compound & space group & case & experiment & method & remark & result \\
\hline
lead diiodide (PbI2) & P4_2/mnm & - & PbI2 (R-3m): volume 41.84 Å³/atom (diffraction) & MACE-MPA-0 (machine-learned potential) & - & average volume per atom 48.5 Å³ per atom \\
WGeSi & Cmcm & (001) surface plane, film 9.2 angstroms in thickness & - & r2SCAN meta-GGA & - & density of states N(E) averaged over approximately E_F ± 0.2 eV 0.561 states/eV per atom \\
HgZnS2 & P3m1 & neutral vacant Hg site (Va_Hg), 36-atom supercell & - & r2SCAN meta-GGA & - & average outward breathing displacement of the defect's nearest neighbours -0.232 Å; largest displacement magnitude among host-lattice atoms 0.296 Å \\
tin carbide (SnC) & P6_3mc & - & - & r2SCAN meta-GGA & - & theoretical largest energy gap near the Fermi level 1.163 eV; theoretical energy gap between occupied and unoccupied states 1.163 eV \\
CrHf2CN2 & P3m1 & (11-20) surface plane, film 7.9 angstroms in thickness & - & DFT (PBEsol) & - & work function Φ 3.51 eV \\
Sn3SSe5 & - & two-dimensional structure & - & HSE06 hybrid DFT & doubtful & E_vac − E_CBM 4.90 eV \\
La2WO6 & R-3 & (11-20) surface plane, film 6.4 angstroms in thickness & - & DFT (PBE) & - & average nearest-neighbor distance 2.004 Å; vertical distance between the film's topmost and bottommost nuclei 5.791 Å; separation of the closest pair of atoms 1.829 Å \\
rock-salt aluminum arsenide & Fm-3m & (001) surface plane, film 13.3 angstroms in thickness & - & DFT (PBE) & - & average nearest-neighbor distance 2.597 Å; vertical distance between the film's topmost and bottommost nuclei 10.87 Å; separation of the closest pair of atoms 2.552 Å \\
antimony oxysulfide (Sb2OS2) & C2/m & two-dimensional structure, 1-layer & - & r²SCAN+D3(BJ) & - & cleavage energy E_cl 0.41 J/m² \\
ZrSiTe & P4/nmm & - & - & DFT (PBE) & doubtful: it includes the strain energy of another functional's geometry & formation energy from the elements -0.79 eV atom⁻¹ \\
LuBiAl2O6 & R3 & substitutional Sc on the Bi site (Sc_Bi), 1-in-4 replacement & - & r2SCAN meta-GGA & - & unit cell dimension a 5.261 Å; c 12.97 Å; average of the 6 shortest interatomic distances from the doping site 2.202 Å; relative variation of the volume per atom -1.351 % \\
TiCu6Al & Pmm2 & neutral vacant Cu site (Va_Cu) (site 1 of 4), 32-atom supercell & - & DFT (PBEsol) & - & average outward breathing displacement of the defect's nearest neighbours -0.026 Å; largest displacement magnitude among host-lattice atoms 0.119 Å \\
ZrNbCN & P4/mmm & neutral vacant Nb site (Va_Nb), 32-atom supercell & - & DFT (PBE) & - & density of states N(E) averaged over approximately E_F ± 0.4 eV 0.350 states/eV per atom \\
InGaO3 & R32 & Zn substituting for In, 12.5% Zn & - & DFT (PBEsol) & - & net spin magnetisation per cell 0.998 Bohr magnetons; largest atomic spin magnetic moment 0.087 Bohr magnetons \\
WMo3Se4Te4 & P3m1 & Sb substituting for Te (site 2 of 4), 1 in 12 & - & rVV10 & doubtful & net spin magnetisation per cell 0.484 Bohr magnetons; largest atomic spin magnetic moment 0.057 Bohr magnetons \\
vanadium dioxide(R) & - & (100) surface plane, film 4.6 angstroms in thickness & - & DFT (PBE) & doubtful & density of states N(E) averaged over approximately E_F ± 0.2 eV 0.970 states/eV per atom \\
NbV & Pm-3m & - & - & r2SCAN meta-GGA & doubtful: the cell and its end members may not have kept one structure & mixing energy relative to V and Nb in the Im-3m structure 62.85 meV per atom \\
HfZrS6 & Pm & - & - & r2SCAN meta-GGA & - & theoretical band gap 1.31 eV \\
In6P5As & C222 & Zn substituting for In (next to 1 As and 3 P), 1 in 12 & - & DFT (PBE) & - & ΔE_sub 0.61 eV \\
MgHgZn2S4 & Pm & - & - & DFT (PBEsol) & - & average electron effective mass 0.14 m_0 \\
Mn2CoPd & P4/mmm & (110) surface, 8.3 Å film & - & vdW-DF2 & - & work function Φ 4.48 eV \\
Sn2Si5C5 & Cm & - & - & DFT (PBEsol) & - & average volume per atom 18.1 Å³ per atom \\
Rh2CoNiTi4 & P4/mmm & - & - & DFT-LDA & - & net magnetization 0.09 μB/atom \\
barium trisulfide (BaS3) & P-42_1m & - & - & DFT (PBE) & - & largest normal-mode wavenumber at the simulation cell's Brillouin-zone center 448.9 cm⁻¹ \\